{"compound": "alpha-Bi2O3 (010) surface", "space_group": "No. 14", "system": "4.0 Å film", "method": "rSCAN", "electron affinity [eV]": 2.1}
{"compound": "Na2S", "system": "(111) surface slab, about 11 Å thick, with Ag for the outermost Na", "method": "HSE06@PBE", "electron affinity [eV]": 4.3}
{"compound": "Al2SeS", "space_group": "R3m", "system": "sheet, 4 layers", "method": "PBEsol+D3", "remark": "doubtful", "electron affinity [eV]": 4.2}
{"compound": "In3PSb2 (010) surface", "space_group": "No. 44", "system": "20.1 Å film", "method": "DFT-LDA", "electron affinity [eV]": 4.6}
{"compound": "ordered In0.5Ga0.5Se", "space_group": "No. 160", "system": "two-dimensional crystal, 2 layers", "method": "r²SCAN+SOC", "remark": "doubtful", "electron affinity [eV]": 4.2}
{"compound": "SbInSeTe2", "system": "neutral Te vacancy (next to 3 Sb) in a sheet, 35-atom cell", "method": "DFT-LDA", "remark": "doubtful", "electron affinity [eV]": 4.6}
{"compound": "HgTe (10-10) surface", "space_group": "No. 154", "system": "15.1 Å film", "lab value": "HgTe (F-43m): electron affinity 5.5 eV", "method": "DFT-LDA", "electron affinity [eV]": 4.5}
{"compound": "LiMgN", "system": "(101) surface slab, about 12 Å thick, with Ag for the outermost Li", "method": "GGA-PBE", "electron affinity [eV]": 3.0}
{"compound": "stishovite (SiO2)", "space_group": "P42/mnm", "system": "(100) surface, 8.4 Å film", "lab value": "SiO2 (amorphous): electron affinity 0.9 eV (298 K)", "method": "GGA-PBEsol", "electron affinity [eV]": 4.0}
{"compound": "ordered Sb2Se1.5Te1.5 (010) surface", "space_group": "No. 12", "system": "4.1 Å film", "method": "GGA-PBE", "electron affinity [eV]": 3.5}
{"compound": "PbCl2-type BaI2 (010) surface", "system": "5.4 Å film", "method": "GGA-PBE", "electron affinity [eV]": 2.5}
{"compound": "ordered In0.75Ga0.25Se0.75S0.25", "space_group": "No. 8", "system": "two-dimensional crystal, 1 layer", "method": "PBE+D4", "remark": "doubtful", "electron affinity [eV]": 4.2}
{"compound": "SnGe2 (11-20) surface", "space_group": "No. 156", "system": "6.4 Å film, hydrogen-capped", "method": "GGA-PBEsol", "electron affinity [eV]": 3.6}
{"compound": "CdPbSTe (11-20) surface", "space_group": "No. 160", "system": "4.2 Å film", "method": "GGA-PBEsol", "electron affinity [eV]": 3.5}
{"compound": "MgHgZnTe3 (100) surface", "space_group": "No. 44", "system": "8.9 Å film", "method": "GGA-PBE", "electron affinity [eV]": 3.8}
{"compound": "ordered GaTe0.5Se0.5", "space_group": "No. 164", "system": "two-dimensional crystal, 2 layers", "method": "r²SCAN+D3(BJ)", "electron affinity [eV]": 3.8}
{"compound": "ordered PbS0.5Se0.5 (110) surface", "space_group": "No. 99", "system": "9.2 Å film", "method": "r2SCAN meta-GGA", "electron affinity [eV]": 3.5}
{"compound": "MgTaNbO6 (001) surface", "space_group": "No. 113", "system": "9.2 Å film", "method": "r2SCAN meta-GGA", "electron affinity [eV]": 5.7}
{"compound": "α-GeS", "system": "two-dimensional crystal, 4 layers", "lab value": "GeS (Pnma): electron affinity 4.11 eV (photoemission ionisation energy minus band gap)", "method": "HSE06@PBE", "electron affinity [eV]": 3.3}
{"compound": "ZnGeCl6", "space_group": "C2", "system": "sheet, 1 layer", "method": "r²SCAN+D3(BJ)", "electron affinity [eV]": 4.9}
{"compound": "Bi2O2Se (101) surface", "space_group": "No. 139", "system": "3.7 Å film", "method": "HSE06@PBE", "electron affinity [eV]": 3.2}
{"compound": "ordered Hf0.5Ti0.5O2 (100) surface", "space_group": "No. 4", "system": "4.9 Å film", "method": "PBE+U", "electron affinity [eV]": 4.4}
{"compound": "Ga2SeS", "system": "sheet", "method": "PW91", "remark": "doubtful", "electron affinity [eV]": 3.4}
{"compound": "ordered In0.5Al0.5As (11-20) surface", "space_group": "No. 156", "system": "4.1 Å film", "method": "r2SCAN meta-GGA", "electron affinity [eV]": 3.6}
{"compound": "Si3N4", "system": "(0001) surface slab, about 7 Å thick, with As for the outermost N", "method": "DFT-LDA", "electron affinity [eV]": 4.3}
{"compound": "Rh2O3(II)-type In2O3 (010) surface", "system": "5.5 Å film", "lab value": "In2O3 (Ia-3): electron affinity 4.45 eV", "method": "r²SCAN+D3(BJ)-ATM", "electron affinity [eV]": 5.4}
{"compound": "LaZnSbO (100) surface", "space_group": "No. 129", "system": "4.2 Å film", "method": "HSEsol", "electron affinity [eV]": 2.7}
{"compound": "ordered PbS0.5Te0.5 (11-20) surface", "space_group": "No. 156", "system": "8.6 Å film", "method": "HSE06@PBE", "electron affinity [eV]": 3.7}
{"compound": "YAlO3", "system": "(11-20) film, about 8 Å thick (on the ordered crystal's own axes), with Se for the outermost O", "method": "BLYP", "electron affinity [eV]": 4.1}
{"compound": "hexagonal Na3Sb", "space_group": "P63/mmc", "system": "(0001) surface, 14.3 Å film", "lab value": "Na3Sb (P63/mmc): electron affinity 2.1 eV", "method": "HSE06@PBE", "electron affinity [eV]": 2.1}
{"compound": "rutile GeO2 (100) surface", "space_group": "No. 136", "system": "11.2 Å film", "method": "HSE06@PBE", "electron affinity [eV]": 6.2}
{"compound": "ordered InTe0.5Se0.5", "space_group": "No. 160", "system": "two-dimensional crystal, 1 layer", "method": "PBE+D3(BJ)", "remark": "doubtful", "electron affinity [eV]": 4.2}